Task: estimate the r²SCAN result for hexagonal close-packed titanium (remark: without LO-TO splitting).
Answer: top optical phonon 170 cm-1

Q: What does MEAM (force field) give for one-dimensional long-period superstructure PdCu$_3$ (#123) (at 1.5 GPa)?
A: The volume is 11.9 Å³/atom.
As measured, PdCu3 (P4mm) at ambient pressure has a volume of 12.61 Å³/atom (diffraction).